At the EAM (force field) level, Au₃PtCo₂Fe₂ [P4mm, #99] (remark: without LO-TO splitting) shows a highest zone-center phonon of 246 cm-1. At the r²SCAN level, MgSnN₂ (magnesium tin nitride) [R3m, #160] (remark: without LO-TO splitting) shows a highest zone-center phonon of 679 cm-1. At the PBEsol level, wurtzite zinc oxide (remark: without LO-TO splitting) shows a highest zone-center phonon of 532 cm-1. As measured, ZnO (P63mc) has a highest zone-centre phonon of 551.7 cm⁻¹ (single crystal, 10 K, inelastic neutron scattering). According to PET-MAD-S 1.6+D3(BJ) (machine-learned potential), ordered NbAs₀.₇₅P₀.₂₅ [C2, #5] (remark: without LO-TO splitting) has a highest zone-center phonon of 349 cm-1.